GGA-PBEsol run on Ta3W5 [Im-3m, cubic] finished: density of states N(E) averaged over approximately EF ± 0.2 eV = 0.473 states/eV per atom, arithmetic mean of the Voigt and Reuss shear moduli = 110.0 GPa, Hill Young's modulus EH = 291.7 GPa, second-order elastic constant C11 = 445.8 GPa, second-order elastic constant C12 = 196.2 GPa, second-order elastic constant C44 = 101.1 GPa
r²SCAN run on ZnNi4AlP [P4/mmm, tetragonal] finished: bulk resistivity at room temperature = 15.5 micro-ohm cm
HSE run on A15 Mo3Ge finished: calculated energy gap = 0.00 eV [experimental value: band gap 0 eV (a metal, no gap)]
HSE run on Ta3RuCd2 [P4/mmm, tetragonal] finished: calculated energy gap = 0.00 eV
HSE run on Ca6SeTe2S3 [C2, monoclinic] finished: volume per atom = 26.7 Å³ per atom
PET-OMat-S (machine-learned potential) run on ordered HfIn0.5Ga0.5 [Amm2, orthorhombic] finished: lowest q = 0 optical phonon frequency ν_opt (minus sign if imaginary) = 77.88 cm-1
r²SCAN run on chalcopyrite CdSiP2 finished: formation energy from the elements = -0.28 eV/atom [experimental value: formation enthalpy -108.8 kJ/mol]
GGA-PBEsol run on Ca2PdCuP2 [P-6m2, hexagonal] finished: formation energy from the elements = -0.98 eV/atom
M06-SX run on AlNbO4 [I-4m2, tetragonal] finished: calculated energy gap = 3.68 eV
GGA-PBEsol run on CuRhO2 [C2/m, monoclinic] finished: unit cell dimension a = 5.319 Å, lattice parameter b = 3.071 Å, lattice parameter c = 5.921 Å, density = 7.142 g cm⁻³, average nearest-neighbor distance = 1.879 Å, average distance from Rh to its 6 nearest neighbors = 2.034 Å
GGA-PBEsol run on KMgAuSe2 [P2/c] (remark: doubtful) finished: orientationally averaged effective hole mass (harmonic average) = 0.918 mₑ
r²SCAN+SOC run on Ti2VAu [P4_2/mmc, tetragonal] finished: formation energy from the elements = -0.33 eV/atom
DFT-LDA run on Cu2ZnSnS4 [I-42m] finished: formation energy from the elements = -0.57 eV/atom [experimental value: Cu2ZnSnS4 (I-4): formation enthalpy -468 kJ/mol (at 298 K, by reaction calorimetry from simple sulphides)]
r²SCAN run on NaO [P6_3/mmc, hexagonal] finished: calculated energy gap = 2.45 eV
GGA-PBEsol run on Li2CdF6 [Fm-3m, cubic] finished: formation energy from the elements = -1.62 eV/atom
HSE06+D3(BJ) run on As5P3 [P3m1, trigonal] finished: density of states N(E) averaged over approximately EF ± 0.4 eV = 0.130 states/eV per atom, arithmetic mean of the Voigt and Reuss shear moduli = 36.22 GPa, Hill Young's modulus EH = 80.47 GPa, ω_max(Γ) of the simulation cell = 413.5 cm-1, alloy formation energy referenced to the P-3m1 phases of phosphorus and arsenic = 34.38 meV/atom, Poisson's ratio (Voigt–Reuss–Hill average) = 0.111
HSE run on VGe2 [P6_222, hexagonal] finished: density of states N(E) averaged over approximately EF ± 0.2 eV = 0.412 states/eV per atom
HSE run on Au4Sn3 [I4/mmm, tetragonal] finished: volume per atom = 21.8 Å³ per atom
DFT-LDA run on Y3Ga [Pm-3m, cubic] finished: volume per atom = 24.3 Å³ per atom
GGA-PBEsol run on Rb5LiO6 [Imm2, orthorhombic] finished: volume per atom = 20.6 Å³ per atom
HSE run on LiSrCuF6 [P312, trigonal] finished: calculated energy gap = 4.18 eV
GGA-PBEsol run on TaWMoP3 [R3, rhombohedral] finished: resistivity–mean free path product in the basal plane = 13.10 10⁻¹⁶ Ω m², out-of-plane (c-axis) ρλ product = 8.291 10⁻¹⁶ Ω m², Poisson's ratio (Voigt–Reuss–Hill average) = 0.252, longitudinal wave velocity of the polycrystalline aggregate = 6.339 km/s, polycrystalline shear wave velocity = 3.649 km/s, Debye temperature derived from elastic moduli = 493.6 K
rVV10 run on Sn4Te4SeS [P2/m] finished: formation energy from the elements = -0.27 eV/atom
GGA-PBEsol run on Ti2Ge3C5 [P3m1] finished: orientationally averaged effective hole mass (harmonic average) = 0.507 mₑ, arithmetic mean of the Voigt and Reuss shear moduli = 88.83 GPa, Hill Young's modulus EH = 228.2 GPa, second-order elastic constant C11 = 324.5 GPa, second-order elastic constant C12 = 103.0 GPa
rVV10 run on CrBr2Cl [P1] finished: formation energy from the elements = -1.17 eV/atom
optB88-vdW run on CaLaRh2 [Fm-3m] finished: calculated energy gap = 0.00 eV
GGA-PBEsol run on AlAsO4 [Cmmm, orthorhombic] finished: volume per atom = 9.1 Å³ per atom [experimental value: AlAsO4 (P3121): volume 13.66 Å³/atom (diffraction)]
rVV10 run on GeMoTe3 [R-3, rhombohedral] finished: volume per atom = 29.4 Å³ per atom
GGA-PBEsol run on NaK2I3 [I4/mmm] finished: εs = 9.2
HSE run on Sc3Se2S [Immm, orthorhombic], +1% uniaxial deformation along [001] finished: density of states N(E) averaged over approximately EF ± 0.2 eV = 0.398 states/eV per atom, E(ε) − E(0) = 0.613 meV/atom, applied uniaxial stress (σ > 0 for tension) = 0.964 GPa
r²SCAN run on SrHfO3 [R-3c, rhombohedral] (remark: without LO-TO splitting) finished: highest optical phonon frequency at Γ = 825 cm-1
GGA-PBEsol run on Ag3AlGa2Se6 [P31m] finished: volume per atom = 21.2 Å³ per atom